According to r2SCAN+rVV10, VNbMo4 (space group P-3m1) (remark: doubtful) has an electronic density of states near the Fermi level (within about 0.2 eV) of 0.483 states/eV per atom.
At the WC level, L12 NbCo3 shows an electronic density of states near the Fermi level (within about 0.2 eV) of 0.966 states/eV per atom and a mean Fermi speed of 2.678 10⁵ m/s.
At the PBEsol level, cubic MgWF6 (space group #225) shows a formation enthalpy of -2.69 eV per atom.
At the WC level, orthorhombic Pt5Pb (space group #65) (on the lattice of Pt5Ga) shows an electronic density of states near the Fermi level (within about 0.2 eV) of 0.861 states/eV per atom.
At the SevenNet-0 (machine-learned potential) level, cubic NbTa2 (space group #227) shows a bulk modulus of 162 GPa.
According to PBEsol, hexagonal ZrP2 (space group #191) has an electronic density of states near the Fermi level (within about 0.2 eV) of 0.584 states/eV per atom and a mean Fermi speed of 7.120 10⁵ m/s.
At the LDA level, monoclinic TiSn2Se6 (space group #12) (-3.6% uniaxial strain along [010]) shows an atomic volume of 23.2 Å3/atom.
According to HSE06, α-GeTe (space group #160) has an atomic volume of 27.5 Å3/atom. As measured, GeTe (Fm-3m) has a volume of 27.16 Å³/atom (diffraction).